Computed values

Crystal	Symmetry	System	Functional	Remark	Result	observed
AsGa4P2Sb	Pmm2	-	DFT (PBE)	-	frequency of the lowest Γ-point optical mode (negative values denote imaginary frequencies) 60.01 1/cm	-
In3P2As	P3m1	-	DFT (PBE)	doubtful	Voigt–Reuss–Hill shear modulus 27.26 GPa; VRH-averaged elastic modulus E 69.80 GPa; elastic constant C11 95.02 GPa; elastic constant C12 38.27 GPa; elastic constant C13 27.05 GPa; elastic constant C33 101.7 GPa	-
BaO6PbSn2	Pmm2	-	DFT (PBEsol)	-	enthalpy of formation -1.89 eV/atom	-
Bi	Im-3m	-	DFT (PBE)	-	lattice parameter a 3.981 Å; density ρ 11.00 g/cm3; nearest-neighbor distance averaged over all atoms 3.447 Å	Bi (A7, R-3m): density = 9.8 g/cm³ (293 K)
Co3Cu3Sn2	Pmm2	-	DFT (PBEsol)	-	enthalpy of formation 0.04 eV/atom	-
Li2MnO8V3	R3m	uniaxial [0001] strain of -1.5%, laterally clamped	DFT (PBE)	-	net magnetic moment μ 0.57 μB/atom	-
AsB2Sb	P-4m2	-	RPBE+D3	-	calculated smallest direct gap 0.921 eV	-
AuPd4	R-3m	-	EAM (force field)	without LO-TO splitting	highest-frequency Γ mode without LO–TO splitting 202 1/cm	-
MoSTe	-	2D slab, biaxially strained in plane by +2%	DFT (PBE)	-	nearest-neighbor distance averaged over all atoms 2.547 Å; thickness between the outermost atoms 3.329 Å; shortest Mo–X distance (X in the first shell) 2.456 Å; maximum first-shell Mo–neighbour separation r_max 2.731 Å	-
Al2BGa3N6	Cm	under an applied pressure of 6 GPa	DFT-LDA	-	average electron effective mass 0.31 m0	-
HfNbY2	Pmm2	-	PET-MAD-S 1.6 (machine-learned potential)	-	frequency of the lowest Γ-point optical mode (negative values denote imaginary frequencies) 56.64 1/cm	-
LaO8Ta2Y	P2	sheared by +3% between the [010] and [100] axes	HSE06@PBE	-	calculated smallest direct gap 6.092 eV	-
Co2NiRuSi8	R3m	[11-20] axis strained uniaxially by -3%	DFT (r2SCAN)	-	density of states within about 0.4 eV of the Fermi energy 0.284 states/eV per atom; ΔE vs. the undeformed cell 5.765 meV per atom; stress along the uniaxial loading direction (positive for tension) -4.517 GPa	-
Al3AsP2	P3m1	biaxial ε∥ = -2.4%, (0001) plane	PW91	-	ΔE vs. the undeformed cell 14.17 meV per atom; average in-plane normal stress (+ tensile, − compressive) -4.496 GPa	-
GeO4Zr	P-4m2	under an applied pressure of 12 GPa	DFT (PBEsol)	doubtful	hole effective mass mh* harmonically averaged over directions 2.117 m0	-
GeZnO2	P4mm	-	DFT-LDA	doubtful: it includes the strain energy of another functional's geometry	enthalpy of formation -1.21 eV/atom	-
NbZn2	Fd-3m	lattice fixed to that of ZrZn2	DFT (PBEsol)	-	density of states within about 0.2 eV of the Fermi energy 0.432 states/eV per atom	-
FeO6V2	-	2D slab	DFT (PBE)	-	net magnetic moment μ 0.50 μB/atom	-
B11 AgTi	-	biaxially strained by +1.6% in the (110) plane, cell otherwise fixed	DFT (r2SCAN)	-	nearest-neighbor distance averaged over all atoms 2.862 Å; shortest Ag–X distance (X in the first shell) 2.924 Å; maximum first-shell Ag–neighbour separation r_max 2.979 Å	-
4H-Au	P63/mmc	-	vdW-DF-cx	-	atomic volume 17.2 Å^3/atom	Au (Fm-3m): volume = 16.96 Å³/atom (diffraction)
Al3As2Sb	P3m1	-	SevenNet-l3i5 (machine-learned potential)	-	bulk modulus K 58 GPa	-
2H delafossite AlAuO2	-	-	DFT (PBE)	-	enthalpy of formation -1.89 eV/atom	-
Co4CrFeGe2	R-3m	-	DFT (PBEsol)	-	net magnetic moment μ 1.24 μB/atom	-
Mo3Se2Te6W	P3m1	biaxial ε∥ = +4.5%, (0001) plane	rev-vdW-DF2	-	lattice parameter a 3.633 Å; cell length c 26.94 Å; density ρ 7.524 g/cm3; nearest-neighbor distance averaged over all atoms 2.706 Å; shortest Mo–X distance (X in the first shell) 2.607 Å; maximum first-shell Mo–neighbour separation r_max 2.762 Å	-